Calculated properties

compound, space group, functional, average volume per atom [Å³/atom], expt.
Cs4CrCl6, P4/mnc, r²SCAN+U+rVV10, 35.0, -
Mo₃Ta₂V₃, Immm, r²SCAN, 15.3, -
CuNiScZr, Amm2, r²SCAN, 16.9, -
In₄Mg₅Zn₂, Pbam, r²SCAN, 21.1, -
Na14Mg2S9, P-3, r²SCAN, 23.6, -
NaCuScCl6, C2, r²SCAN+U, 24.0, -
BBaGeRh₃, Cmcm, r²SCAN, 17.9, -
antiperovskite La3InO, Pm-3m, r²SCAN+rVV10, 25.9, -
As₂Cd₃O₈, P1̄, r²SCAN, 13.4, As2Cd3O8 (P21/c): volume 13.91 Å³/atom (diffraction)
Ga₂RuSc₂, C2/m, r²SCAN, 18.1, -
GaSn₃Ti₅, P6₃/mcm, r²SCAN, 18.1, -
AgCu₂La, R3̄m, r²SCAN, 20.2, -
CuF₁₂Pt₂, P1̄, r²SCAN+U+rVV10, 12.2, -
Hf₆NiSn₂, P6̄2m, r²SCAN, 20.6, -
NiO₄Te, Imma, r²SCAN+U, 13.1, -
MoSe₂Te₂W, P3m1, r²SCAN+rVV10, 23.1, -
KLi₃S₁₂U₄, Im3̄, r²SCAN, 23.8, -
Rb3Tb2YO6, C2/m, r²SCAN, 17.2, -
Fe₁₅GaGe₄, P4/mmm, r²SCAN, 12.2, -
Ba₂PSbZn, P2₁/m, r²SCAN+rVV10, 33.6, -
HInTi₃, Pm3̄m, r²SCAN, 14.6, -
AgO₈Ru₂Sr, C2/m, r²SCAN, 16.4, -
PbPd2Pa2S6, P-1, r²SCAN, 24.1, -
ErCdGa, P-62m, r²SCAN, 21.4, -
Ag2SnTeO6, C2/m, r²SCAN, 12.0, -
Ba₂Bi₂CuF₁₄Zn, C2/c, r²SCAN, 15.3, -
CuF₄Hg, I4/mcm, r²SCAN, 12.9, -
Cs2BaCu2F7, I4/mmm, r²SCAN+U, 17.1, -
Mg₂Sn₂SrZn₂, R3̄m, r²SCAN, 23.7, -
GaI₆Rb₂Sc, R3̄, r²SCAN+rVV10, 41.2, -
BiCo₃La₃, P2₁/m, r²SCAN, 25.6, -
In₃La₃Rh₂, C2/m, r²SCAN, 26.1, -